Calculated properties

Se4SnTi in C2/m
functional: r²SCAN+rVV10
DOS within ~0.2 eV of EF: 0.284 states/eV per atom

orthorhombic-I ZrO2 in Pbca
functional: PBEsol
V/N: 11.7 Å³/atom
experiment: ZrO2 (P21/c): volume = 11.88 Å³/atom (diffraction)